## La₃NbO₇ (Cmcm, no. 63), -1.2% strain applied along the [100] axis
PBEsol results
computed E_gap: 2.9 eV
measured: unstrained La3NbO7 (phase not stated): band gap 3.9 eV (powder)

## PtS₂SnTe₂ (P2/m, no. 10), +1.5% biaxial strain in (001), no Poisson relaxation
TPSS results
DOS near EF (about ±0.2 eV): 0.198 states/eV per atom

## scandium aluminate (R3̄c, no. 167), at 15 gigapascals
AM05 results
remark: doubtful: the differences between the cells may be largely numerical noise or rounding
average electron effective mass: 2.04 m_e

## Sc2Ag5Al (R-3m), -3% uniaxial strain along [11-20], other dimensions held
PBE results
computed E_gap: 0.0 eV

## AlO₈ScTa₂ (P2, no. 3), +2% strain applied along the [001] axis
PBEsol results
computed E_gap: 3.4 eV

## Cd₂Hg₂SeTe₃ (Pmm2, no. 25)
SevenNet-0 (machine-learned potential) results
bulk modulus B: 36 GPa

## Mn₂SbTe₅V, atomically thin sheet, +2% in-plane biaxial strain
PBEsol results
average nearest-neighbor distance: 2.827 angstrom
thickness between the outermost atoms: 13.17 angstrom
minimum first-shell coordination distance d_min of Sb: 2.943 angstrom
first-shell Sb bond distance (max.): 3.163 angstrom

## Pb₃Si₂Sn₃ (P3m1, no. 156), +1% strain applied along the [11̄00] axis
HSE06 results
remark: doubtful: it includes the strain energy of another functional's geometry
elastic strain energy: -0.031 meV atom⁻¹

## yttrium niobate (P2₁, no. 4), uniaxial strain ∥ [001]: +2.25%, transverse dimensions constant
r2SCAN results
average electron effective mass: 1.93 m_e

## cubic CaNbO₃
r2SCAN results
VRH Poisson's ratio: 0.339
aggregate compressional wave velocity VP: 7.809 km s⁻¹
transverse sound velocity vt of the polycrystalline aggregate: 3.858 km s⁻¹
Debye temperature from elastic constants: 551.6 K

## AlAs₂Ga₃Sb₂ (Pmm2, no. 25), (100)-plane biaxial strain: +2%
PBE results
computed E_gap: 0.0 eV

## perovskite barium stannate
PET-OMAD-S (machine-learned potential) results
volume per atom: 14 Å³/atom
measured: volume 13.87 Å³/atom (diffraction)

## IrRuSe₄ (P2/m, no. 10)
LAK results
DOS near EF (about ±0.2 eV): 1.007 states/eV per atom

## anatase HfO2 (I41/amd)
PBEsol results
remark: doubtful
ΔE vs. fluorite phase: -35.83 meV atom⁻¹

## 2H-CuO₂Y (P6₃/mmc, no. 194), at 6 gigapascals
PBE results
static relative permittivity: 10

## Lu₂Ni₃Si₅ (Ibam, no. 72)
r2SCAN results
DOS near EF (about ±0.4 eV): 0.257 states/eV per atom

## 10H-SiC (P3m1), -1.2% uniaxial strain along [0001]
PET-OMat-S (machine-learned potential) results
volume per atom: 10 Å³/atom
measured: unstrained SiC (P3m1): volume 10.34 Å³/atom (diffraction)

## InAlSb2 (P3m1), -1% biaxial strain in the (0001) plane
RPBE results
volume per atom: 34 Å³/atom

## InAl3N4 (P3m1), -2% biaxial strain in the (0001) plane
PBEsol results
ε⊥ (normal to the (0001) plane): 1.137 %

## Ti6AlSiC4 (P-6m2), at 8 GPa
PBE results
computed E_gap: 0.0 eV

## InN₂Sc (P3m1, no. 156), (0001)-plane biaxial strain: +1.2%
PBE results
ε⊥ (normal to the (0001) plane): -1.467 %

## HfSrZn₂ (P4/mmm, no. 123), +2% strain applied along the [001] axis
PBE results
volume per atom: 23 Å³/atom

## InN₇Sc₃Y₃ (R3m, no. 160), (0001)-plane biaxial strain: +1.5%
PET-OMat-S (machine-learned potential) results
volume per atom: 13 Å³/atom

## CdMg₄O₆Zn (P3̄m1, no. 164)
LDA results
remark: doubtful: it includes the strain energy of another functional's geometry
heat of formation: -2.3 eV/atom

## germanium monosulfide, atomically thin sheet, +1% in-plane biaxial strain
PBE results
lowest zone-centre optic mode frequency (negative when imaginary): 88.36 cm⁻¹

## HfZr (P-6m2)
PBEsol results
DOS near EF (about ±0.2 eV): 0.905 states/eV per atom
⟨vF⟩: 3.045 10⁵ m/s

## mercuric bromide, atomically thin sheet
PBE+D3(BJ) results
VBM depth below vacuum: 6.7 eV

## Mn₄Se₃Te (Pmm2, no. 25), -1.2% strain applied along the [100] axis
optB88-vdW+U results
magnetic moment per atom: 0.0 Bohr magnetons per atom

## Ga₄MgO₈Zn (F4̄3m, no. 216)
SevenNet-0+D3(BJ) (machine-learned potential) results
Voigt–Reuss–Hill shear modulus: 65.72 GPa
Hill Young's modulus EH: 174.8 GPa
elastic constant C11: 221.0 GPa
elastic constant C12: 146.2 GPa
elastic constant C44: 95.81 GPa
VRH Poisson's ratio: 0.330

## CdMg₂O₄Zn (P3m1, no. 156), P3m1 ordered phase, 40% dissimilar pairs
PBE results
computed E_gap: 1.0 eV

## K2MgF4 (I4/mmm)
PBE results
computed minimum vertical band gap: 6.576 eV

## GaAlN2 (R3m), -1.5% uniaxial strain along [11-20]
SevenNet-0+D3(BJ) (machine-learned potential) results
elastic strain energy: 2.148 meV atom⁻¹
longitudinal stress in uniaxial tension (+) or compression (−): -4.147 GPa